Computed values

At the r2SCAN+rVV10 level, ScAuSi in P-6m2 shows a volume of 17 Å³ per atom. Experiment gives it a volume of 17.42 Å³/atom (diffraction).
According to r²SCAN, K4MgZnO4 in Pbam has a volume of 17 Å³ per atom.
According to r2SCAN+rVV10, Pb5SiO4(PO4)2 in P21/m has a volume of 15 Å³ per atom.
According to r2SCAN+rVV10, Sc2Zr2OSe6 in P-1 has a volume of 24 Å³ per atom.
At the r²SCAN level, Sr2LaNi in P-3m1 shows a volume of 40 Å³ per atom.
According to r²SCAN, Rb2SiAs2F12 in R-3 has a volume of 18 Å³ per atom.
According to PBEsol, C15 CaAl2 in Fd-3m has a volume of 21 Å³ per atom. In experiments on CaAl2 (Fd-3m), the volume is 21.49 Å³/atom (diffraction).
According to r2SCAN+rVV10, NaGaOSe in Pmc21 has a volume of 20 Å³ per atom.
According to r²SCAN, CaAuH in P63/mmc has a volume of 19 Å³ per atom.
According to r2SCAN+rVV10, ZrSb3 in Im-3m has a volume of 28 Å³ per atom.
At the PBEsol level, SrSb2Te in P4/mmm shows a volume of 29 Å³ per atom.
According to r2SCAN+rVV10, RbKO in P-62m has a volume of 21 Å³ per atom.
At the HSE06 level, NaAlSe2 in I4/mcm shows a volume of 23 Å³ per atom. In the lab, NaAlSe2 (C2/c) shows a volume of 24.88 Å³/atom (diffraction).
According to PBEsol, rammelsbergite (nickel diarsenide) in Pnnm has a volume of 16 Å³ per atom. In experiments on it, the volume is 16.29 Å³/atom (diffraction).
At the r²SCAN level, SrGaAsO in R3m shows a volume of 21 Å³ per atom.
At the PBEsol level, ScTiAl6 in P4/mmm shows a volume of 16 Å³ per atom.
According to r2SCAN+rVV10, YBrCl4 in P21 has a volume of 26 Å³ per atom.
At the r2SCAN+rVV10 level, CaSb2 in P21/m shows a volume of 29 Å³ per atom.
At the r²SCAN level, ThZnC in Cmcm shows a volume of 18 Å³ per atom.
According to rev-vdW-DF2, Mg2P2Se6 in R-3 has a volume of 24 Å³ per atom. Measurements on it find a volume of 23.91 Å³/atom (diffraction).
At the r²SCAN level, palladium diarsenide in C2/c shows a volume of 20 Å³ per atom. Experimentally, PdAs2 (Pa-3) has a volume of 17.87 Å³/atom (diffraction).
According to r²SCAN, Zr6FeSb2 in P-62m has a volume of 22 Å³ per atom.
At the r²SCAN level, WPO4N in Pmc21 shows a volume of 13 Å³ per atom.
At the optB86b-vdW level, InTeCl in Pmmn shows a volume of 30 Å³ per atom.
At the r²SCAN level, YThC2N in Cm shows a volume of 15 Å³ per atom.
According to r²SCAN, LaAgTiO4 in P4/nmm has a volume of 13 Å³ per atom. Experimentally, it has a volume of 13.31 Å³/atom (diffraction).
At the r2SCAN+rVV10 level, beta-KBiSe2 shows a volume of 30 Å³ per atom. In experiments on it, the volume is 30.22 Å³/atom (298 K, diffraction).
According to r2SCAN+rVV10, BaSi3 in C2/m has a volume of 24 Å³ per atom.
According to optB86b-vdW, Ta3NbC2S4 in P3m1 has a volume of 16 Å³ per atom.
According to r²SCAN, CsK2As7P4 in P1 has a volume of 32 Å³ per atom.
According to r2SCAN+rVV10, Li2Rh3PdBi3 in P63/mcm has a volume of 18 Å³ per atom.
According to r²SCAN, MgCuGa5 in P4/mmm has a volume of 17 Å³ per atom.